DFT-r2SCAN predicts that rhombohedral ordered Cd₀.₂₅Zn₀.₇₅Se [R3m, No. 160] (remark: without LO-TO splitting) has a highest optical phonon frequency at Γ of 236 cm^-1. DFT-r2SCAN gives tetragonal BaLi₂Se₂ [I4/mmm, No. 139] (remark: without LO-TO splitting) a highest optical phonon frequency at Γ of 391 cm^-1. DFT-PBEsol predicts that monoclinic CuBi₂F₈ [C2/m, No. 12] (remark: without LO-TO splitting) has a highest optical phonon frequency at Γ of 542 cm^-1. DFT-r2SCAN gives tetragonal ordered Cs₀.₂₅K₀.₂₅Rb₀.₅NaTe [I4mm, No. 107] (remark: without LO-TO splitting) a highest optical phonon frequency at Γ of 189 cm^-1. When V2O5 (Pmmn) is measured, the highest zone-centre phonon is 996 cm⁻¹ (layered V2O5 (PDF 41-1426), powder, operando Raman spectroscopy). r2SCAN+D3(BJ) predicts that α-vanadium pentoxide (remark: without LO-TO splitting) has a highest optical phonon frequency at Γ of 1047 cm^-1. As measured, CuInS2 (I-42d) has a highest zone-centre phonon of 328 cm⁻¹ (infrared spectroscopy). DFT-r2SCAN gives roquesite (copper indium sulfide) (remark: without LO-TO splitting) a highest optical phonon frequency at Γ of 320 cm^-1. DFT-PBEsol gives tetragonal Sr₂Cu₂MgO₂Se₂ [I4/mmm, No. 139] (remark: without LO-TO splitting) a highest optical phonon frequency at Γ of 561 cm^-1. AM05 gives alpha-tin monosulfide [Pnma, No. 62] (under biaxial strain of +3% in the (001) plane) (remark: without LO-TO splitting) a highest optical phonon frequency at Γ of 279 cm^-1.